Calculated properties

## Al$_{2}$H$_{3}$P$_{3}$O$_{9}$ (space group P6$_{3}$/m)
GGA-PBE results
atomic volume: 11.8 Å³ per atom
expt.: volume = 11.26 Å³/atom (291 K, diffraction)

## PbSi (space group I$\bar{4}$m2)
GGA-PBE results
volumetric mass density: 7.924 g/cm3
mean nearest-neighbour (NN) spacing: 2.907 Å
unit cell dimension a: 5.597 Å
unit-cell parameter c: 3.147 Å
mean distance d$_{avg}$ of the 6 nearest atoms from the Si site: 2.987 Å

## alpha-quartz GeO$_{2}$, +3% (0001) biaxial strain, out-of-plane dimension fixed
revPBE results
CBM effective mass: 0.44 m0

## Cd$_{3}$BN$_{3}$ (space group P4/mmm), +1% uniaxial strain parallel to [100]
GGA-PBEsol results
electronic DOS in a window of about ±0.2 eV centered on the Fermi energy: 0.081 states/eV per atom
E$_{strain}$: 0.601 meV atom⁻¹
uniaxial stress σ (positive in tension): 1.475 GPa

## AlInPd (space group F$\bar{4}$3m)
GGA-PBEsol results
atomic volume: 19.3 Å³ per atom

## Ni$_{3}$PtGe$_{2}$Si$_{2}$ (space group Pm), +3.6% (100) biaxial strain, out-of-plane dimension fixed
AM05 results
electronic DOS in a window of about ±0.2 eV centered on the Fermi energy: 0.353 states/eV per atom
E$_{strain}$: 35.53 meV atom⁻¹
avg. in-plane stress (+ = tension): 10.66 GPa

## InSc$_{3}$N$_{4}$ (space group C2/m)
GGA-PBE results
computed direct gap E$_{g}$,dir: 1.434 eV

## WRuN$_{2}$ (space group R$\bar{3}$m)
r²SCAN results
atomic volume: 10.0 Å³ per atom